As2 Ga1 Pd7 (I4/mmm, no. 139) by DFT-r2SCAN => V/N 15.9 Å^3/atom
Al1 Ga2 Y6 (P6̄2m, no. 189) by DFT-r2SCAN => V/N 26.9 Å^3/atom
Au1 Ni1 Pd1 Ti1 (I4̄m2, no. 119) by PET-OMat-S (machine-learned potential) => V/N 14.7 Å^3/atom
Al1 W4 (I4/m, no. 87) by DFT-HSE06 => V/N 15.6 Å^3/atom
Al5 As3 P1 Sb1 (Cm, no. 8) by WC => V/N 23.8 Å^3/atom
Sb1 Tb1 Zr1 (I4/mmm, no. 139) by DFT-r2SCAN => V/N 25.6 Å^3/atom
TiTa2Si2 (P4/mbm) by PET-OMat-S (machine-learned potential) => V/N 15.6 Å^3/atom
Cu4 Ge1 La2 P2 Sb1 (I2₁2₁2₁, no. 24) by MACE-MPA-0 (machine-learned potential) => V/N 18.5 Å^3/atom
As4 Ga2 In3 P1 (Cm, no. 8) by DFT-r2SCAN => V/N 25.5 Å^3/atom
Au1 Sn2 (C2/c, no. 15) by DFT-PBEsol => V/N 23.2 Å^3/atom [experiment: Au1 Sn2 (Pbca): volume = 23.72 Å³/atom (diffraction)]
Cl1 Cs4 F1 Ga2 H8 (I4/mmm, no. 139) by DFT-HSE06 => V/N 24.2 Å^3/atom
La1 S2 (Immm, no. 71) by DFT-r2SCAN => V/N 26.6 Å^3/atom [experiment: La1 S2 (Pnma): volume = 22.93 Å³/atom (diffraction)]
Co3Cu4Ni (Pm) by EAM (force field) => V/N 11.4 Å^3/atom
Au1 Co4 Cu3 Ni2 Pt6 (P1, no. 1) by EAM (force field) => V/N 12.7 Å^3/atom
Hf2 Mo1 Si2 (P4/mbm, no. 127) by HISS => V/N 16.4 Å^3/atom
Ir3 Mn1 (P6₃/mmc, no. 194) by vdW-DF2 (remark: not the ground state) => V/N 15.1 Å^3/atom